DFT results

| Crystal | Symmetry | Functional | Volume [Å³/atom] | experimental value |
|---|---|---|---|---|
| SnGeSi2O8 | Pm | SevenNet-l3i5+D3(BJ) (machine-learned potential) | 9.3 | - |
| monoclinic InScAlN₃ | Cm | DFT (PBE) | 13.6 | - |
| rhombohedral YInAl₂O₆ | R3 | MACE-MPA-0 (machine-learned potential) | 11.3 | - |
| monoclinic NiPd₃GeSi₃ | Pm | PET-OMat-S (machine-learned potential) | 14.7 | - |
| monoclinic Hf₄ZrTiN₄ | Pm | PET-MAD-S 1.6 (machine-learned potential) | 13.6 | - |
| WMoTe4 | Pmn21 | PBE+D3(BJ) | 24.3 | - |
| orthorhombic Cs₂Pb₂Br₃Cl₃ | Fmmm | DFT (PBEsol) | 37.8 | - |
| cubic NbC | - | PET-OMAD-S (machine-learned potential) | 11.0 | volume = 11.16 Å³/atom (diffraction) |
| BaPbTiSnO6 | Imm2 | DFT (PBE) | 15.1 | - |
| tetragonal CeFe₂Si₂ | I4/mmm | DFT-LDA | 14.5 | - |
| orthorhombic Ti₂TaNi₂PdGe₃ | Amm2 | DFT (PBEsol) | 14.2 | - |
| orthorhombic Al₂PAs | Pmc2₁ | PET-OMAD-S (machine-learned potential) | 21.6 | - |
| rhombohedral Ge₃Si | R-3m | DFT (PBEsol) | 22.0 | - |
| monoclinic MgCN₂ | C2/m | DFT (PBEsol) | 10.8 | - |
| monoclinic VSnS₂Se₂ | Pm | PBE+D3(BJ) | 21.3 | - |
| monoclinic RuCo₂NiSi₈ | P2/m | PET-OMat-S (machine-learned potential) | 13.6 | - |